Simulation summary

trigonal ScAgTe2 in No. 164 was studied in DFT (r2SCAN), where its formation energy equals -0.94 eV per atom. YSc4AlN6 in Pmmm was studied in DFT (PBEsol), where its formation energy equals -1.80 eV per atom. tetragonal YMn2Ga2C in No. 123 was studied in hybrid DFT (HSE06), where its calculated electronic band gap equals 0.00 eV. Within r²SCAN+rVV10, tetragonal WCo3Al2 in No. 123 (biaxial ε∥ = +0.75%, (001) plane) is found to have a DOS within ~0.2 eV of EF of 0.411 states/eV per atom, an energy relative to the unstrained structure of 1.847 meV atom⁻¹ and a mean biaxial stress (tension positive) of 3.243 GPa. tetragonal Rh2CuAl4 in No. 123 was studied in PBEsol+SOC (remark: doubtful), where its DOS within ~0.2 eV of EF equals 0.393 states/eV per atom. Within DFT (r2SCAN), InAl3N4 in R3m (+1.2% biaxial strain in the (0001) plane) is found to have a calculated electronic band gap of 1.78 eV. BaZrS3 in Cmmm was studied in TASK (remark: doubtful), where its directionally averaged hole effective mass (harmonic mean) equals 0.719 mₑ. tetragonal InGa2Al3P6 in No. 115 (at a pressure of 0.5 GPa) was studied in DFT (r2SCAN) (remark: without LO-TO splitting), where its highest phonon wavenumber at q = 0 (without LO–TO splitting) equals 471 1/cm. Within BEEF-vdW, trigonal PtPdTe3S in No. 156 is found to have a DOS within ~0.2 eV of EF of 0.532 states/eV per atom. Within r²SCAN+rVV10, kotulskite (PdTe) (uniaxially strained by +2.4% along [1-100]) (remark: doubtful) is found to have a Fermi velocity averaged over the Fermi surface of 5.777 10⁵ m/s. Within PBEsol+D3(BJ), tetragonal Li2BaTe2 in No. 139 is found to have a directionally averaged hole effective mass (harmonic mean) of 0.429 mₑ. tetragonal ZrNi2Si2 in No. 139 (uniaxially strained by +0.75% along [001]) was studied in DFT (r2SCAN), where its bulk resistivity at room temperature equals 12.5 μΩ-cm. trigonal Ag3HF2 in No. 164 was studied in hybrid DFT (HSE06) (remark: doubtful: it includes the strain energy of another functional's geometry), where its formation energy equals -0.65 eV per atom. tetragonal CaLa2SnN in No. 123 was studied in DFT (PBEsol), where its DOS within ~0.2 eV of EF equals 0.470 states/eV per atom, its shear modulus (VRH average) equals 47.16 GPa, its Hill Young's modulus EH equals 116.2 GPa, its second-order elastic constant C11 equals 152.5 GPa, its second-order elastic constant C12 equals 35.31 GPa and its second-order elastic constant C13 equals 39.67 GPa. Within DFT (PBEsol), trigonal MgPb2Se3 in No. 164 (remark: doubtful: the gap is so narrow that the bands may be inverted) is found to have an electron effective mass m* of 0.22 mₑ. Within DFT (r2SCAN), monoclinic La6AsPSe4 in No. 12 is found to have a DOS within ~0.4 eV of EF of 0.485 states/eV per atom. monoclinic Li2LuBiTe4 in No. 10 was studied in AM05, where its calculated Eg^dir equals 1.407 eV. Within DFT (PBEsol), hexagonal AuAg4In3 in No. 187 is found to have a calculated electronic band gap of 0.00 eV. orthorhombic MnTe in No. 36 (biaxial ε∥ = -1.2%, (100) plane) was studied in DFT (PBEsol), where its frequency of the highest optical mode at Γ in the computed cell equals 204.7 1/cm, its largest on-site spin moment equals 4.106 μ_B, its energy relative to the unstrained structure equals 1.311 meV atom⁻¹ and its mean biaxial stress (tension positive) equals -0.598 GPa. Experimentally, unstrained MnTe (NiAs type, P63/mmc) has an ordered moment of 5 μB (for Mn). Within HISS, Li2CdSn in F-43m is found to have a lowest zone-center optical phonon frequency (negative if imaginary) of 131.1 1/cm. Within DFT (PBEsol), hexagonal Zr4O2SbS in No. 187 is found to have a bulk resistivity at room temperature of 97.5 μΩ-cm. Within PET-MAD-S 1.6 (machine-learned potential), Ga5B3Sb8 in R3m is found to have a B0 of 62 GPa. Within r²SCAN+D3(BJ)-ATM, Cs2Na3LiF6 in C2 is found to have a volume of 16.0 Å³/atom. VRh3 in Pm-3m (+1.2% uniaxial strain along [001]) was studied in hybrid DFT (HSE06), where its volume equals 13.3 Å³/atom. Experimentally, unstrained VRh3 (Pm-3m) has a volume of 13.66 Å³/atom (diffraction). Within DFT (r2SCAN), ScAgO in P4/nmm (on the lattice of LuAgO) (remark: without LO-TO splitting) is found to have a highest phonon wavenumber at q = 0 (without LO–TO splitting) of 533 1/cm. tetragonal Sc2RuPd in No. 123 was studied in DFT (PBEsol) (remark: without LO-TO splitting), where its highest phonon wavenumber at q = 0 (without LO–TO splitting) equals 325 1/cm. tetragonal PbCl4 in No. 121 was studied in HSE06+D3, where its volume equals 34.9 Å³/atom. Measurements on PbCl4 (C2/c) find a volume of 30.40 Å³/atom (150 K, diffraction). Within DFT (PBEsol), Mg3ZnO4 in Cmmm (+1% biaxial strain in the (001) plane) is found to have a calculated Eg^dir of 3.252 eV. orthorhombic ordered Ge1.5Si1.5C in No. 25 was studied in HSE12s, where its volume equals 15.7 Å³/atom. trigonal NaLiMgTe2 in No. 156 was studied in DFT (PBEsol), where its second-order elastic constant C13 equals 13.56 GPa, its second-order elastic constant C33 equals 34.63 GPa, its second-order elastic constant C44 equals 11.65 GPa, its Poisson's ratio (Hill) equals 0.277, its polycrystalline longitudinal sound velocity equals 3.364 km s⁻¹ and its speed of sound (shear waves, polycrystal) equals 1.868 km s⁻¹. orthorhombic MoNi2 in No. 63 was studied in MACE-MPA-0 (machine-learned potential), where its shear modulus (VRH average) equals 80.79 GPa, its Hill Young's modulus EH equals 217.7 GPa, its Poisson's ratio (Hill) equals 0.348, its polycrystalline longitudinal sound velocity equals 6.041 km s⁻¹, its speed of sound (shear waves, polycrystal) equals 2.920 km s⁻¹ and its θD from elastic constants equals 421.4 K. Within PET-MAD-S 1.6 (machine-learned potential), tetragonal ScPdGaAl4 in No. 123 is found to have a B0 of 87 GPa.